{"formula": "scandium aluminate (ScAlO3)", "sg": "No. 155", "xc": "SevenNet-l3i5 (machine-learned potential)", "volume [A^3/atom]": 10, "experimental value": "ScAlO3 (Pnma): volume 9.30 Å³/atom (293 K, diffraction)"}
{"formula": "SrAg2Sn2", "sg": "I4/mmm", "case": "(100) surface, 6.9 Å film", "xc": "LDA", "mean nearest-neighbour (NN) spacing [Å]": 2.817, "vertical distance between the film's topmost and bottommost nuclei [Å]": 5.108, "shortest nearest-neighbor distance [Å]": 2.647}
{"formula": "(100)-oriented Co1 Ge2 Pd1 surface", "sg": "No. 31", "case": "slab thickness = 10.2 Å", "xc": "r2SCAN", "work function φ [eV]": 4.6}
{"formula": "Si5GeN8", "sg": "Pm", "case": "S substituting for N (site 1 of 8), 1 in 16", "xc": "PBEsol", "remark": "doubtful: it includes the strain energy of another functional's geometry", "energy of substitution [eV]": 3.6}
{"formula": "TiTaNbC3", "sg": "P3m1", "case": "neutral Nb-on-Ti antisite, 24-atom cell", "xc": "optB86b-vdW", "density of states N(E) averaged over approximately EF ± 0.4 eV [states/eV per atom]": 0.345}
{"formula": "(10-10)-oriented Cd1 Mn1 Te2 surface", "sg": "No. 164", "case": "slab thickness = 14.7 Å", "xc": "PBE", "remark": "not the ground state", "γ_surf [J/m^2]": 0.3}
{"formula": "As3 In6 P2 Sb1", "sg": "No. 8", "xc": "r2SCAN", "E_form [eV/atom]": -0.3}
{"formula": "thallium (Tl)", "case": "film, in (0001) orientation,, thickness ~14 Å, In replacing the outermost Tl atoms", "xc": "LDA", "work function φ [eV]": 4.0}
{"formula": "Ge1 Hf1 O8 Ti1 Zr1", "sg": "No. 6", "xc": "revPBE", "calculated E_gap [eV]": 3.4}
{"formula": "FeCu", "sg": "P4/mmm", "case": "(110) surface, 3.5 Å film", "xc": "RPBE", "remark": "doubtful: it includes the strain energy of another functional's geometry", "γ_surf [J/m^2]": 1.5}
{"formula": "(100)-oriented Ag2 Pr1 Si2 surface", "sg": "No. 139", "case": "slab thickness = 4.2 Å", "xc": "r2SCAN", "calculated E_gap [eV]": 0.0}
{"formula": "In5GaAl4As2Sb8", "sg": "C2", "xc": "PET-OMAD-S (machine-learned potential)", "longitudinal sound velocity vl (polycrystalline) [km s⁻¹]": 3.899, "polycrystalline transverse sound velocity [km s⁻¹]": 2.119, "θD^el [K]": 225.8}
{"formula": "Mo4S5Se3", "sg": "P3m1", "case": "P substituting for S (site 5 of 5), 1 in 15", "xc": "PBE+D3(BJ)", "a-axis lattice constant [Å]": 3.202, "c [Å]": 24.36, "average bond length at the dopant site (3 nearest neighbors) [Å]": 2.416, "lattice volume change on a per-atom basis [%]": -0.773}
{"formula": "(001)-oriented B11 TiCu surface", "case": "slab thickness = 11.7 Å", "xc": "PBE", "remark": "doubtful: it includes the strain energy of another functional's geometry", "γ_surf [J/m^2]": 2.5}
{"formula": "Mo1 Se8 W3", "sg": "No. 187", "xc": "HSE06@PBE", "calculated largest gap near EF [eV]": 1.244, "calculated HOMO-LUMO energy gap ΔEHL [eV]": 1.244}
{"formula": "Mn1 O6 Se2", "sg": "No. 14", "case": "Sb-for-Se substitution (SbSe), x_Sb = 25%", "xc": "LDA+U", "total spin moment ms of the cell [μB]": 5, "largest on-site spin moment [μB]": 2.970}
{"formula": "(110)-oriented chalcopyrite MgSnAs2 surface", "case": "slab thickness = 6.5 Å", "xc": "LDA", "remark": "doubtful: it includes the strain energy of another functional's geometry", "γ_surf [J/m^2]": 0.7}
{"formula": "Bi1 Lu1 O8 V2", "sg": "No. 82", "xc": "mBJ", "CBM effective mass [mₑ]": 2.90}
{"formula": "monoclinic yttrium niobate", "case": "Ta-for-Nb substitution (TaNb), 1 in every 4 substituted", "xc": "LDA", "remark": "doubtful: it includes the strain energy of another functional's geometry", "energy of substitution [eV]": -0.7}
{"formula": "(101)-oriented L10 NiFe surface", "sg": "No. 123", "case": "slab thickness = 6.2 Å", "xc": "LDA", "remark": "doubtful: it includes the strain energy of another functional's geometry", "γ_surf [J/m^2]": 2.9}
{"formula": "(11-20)-oriented Au1 Pd1 surface", "sg": "No. 166", "case": "slab thickness = 5.7 Å", "xc": "PBE", "γ_surf [J/m^2]": 1.3}
{"formula": "(11-20)-oriented Cd1 Pb1 S1 Te1 surface", "sg": "No. 160", "case": "slab thickness = 6.3 Å", "xc": "PBEsol", "ionization potential [eV]": 5.0}
{"formula": "Bi1 Sb1 Te3", "sg": "No. 166", "case": "free-standing 2D crystal, 1 monolayer", "xc": "r²SCAN+D4", "directionally averaged hole effective mass (harmonic mean) [mₑ]": 0.419}
{"formula": "In3 P2 Sb1", "sg": "No. 156", "case": "Ge-for-Sb substitution (GeSb), 1 in every 4 substituted", "xc": "PBEsol", "remark": "doubtful: the moment doesn't fit the electron count, so bands are partly filled on this k-mesh", "total spin moment ms of the cell [μB]": 0.653, "largest on-site spin moment [μB]": 0.088}